DFT results

crystal; symmetry; system; method; remark; result; expt.
monoclinic CrHf5N6; C2/m, monoclinic; -; r2SCAN; "not the ground state; doubtful: it includes the strain energy of another functional's geometry"; ΔH_f -1.7 eV atom⁻¹; -
monoclinic C14H24Si2; C2/m, monoclinic; at a pressure of 2 GPa; HSE06+D3; doubtful; CBM effective mass 1.79 m₀; -
rhombohedral CuAg4Cl5; R3m, rhombohedral; -; MACE-MPA-0 (machine-learned potential); -; ΔH_f -0.5 eV atom⁻¹; -
NbMoTe4; R3m; at 1.5 GPa; LAK; -; calculated band gap E_g 0.0 eV; -
orthorhombic ordered MoAs0.5P0.5; Pmm2, orthorhombic; -; r2SCAN; -; electronic DOS in a window of about ±0.4 eV centered on the Fermi energy 0.423 states/eV per atom; -
monoclinic WZrS4; P2/m, monoclinic; -; PBEsol; -; electronic DOS in a window of about ±0.2 eV centered on the Fermi energy 0.548 states/eV per atom; -
tetragonal SnCaN2; P4/nmm, tetragonal; constrained to the CaZrN2 lattice; r²SCANh; -; calculated band gap E_g 1.6 eV; unstrained SnCaN2 (R-3m): band gap = 2.3 eV (UV-vis diffuse reflectance)
CaZn; Pm-3m; -; r2SCAN; -; "crystal density 3.589 g/cm^3; mean NN distance 3.165 Å; unit-cell parameter a 3.654 Å; minimum nearest-neighbour distance for Zn 3.165 Å"; CaZn (CrB type, Cmcm): density = 3.23 g/cm³ (X-ray density, X-ray diffraction)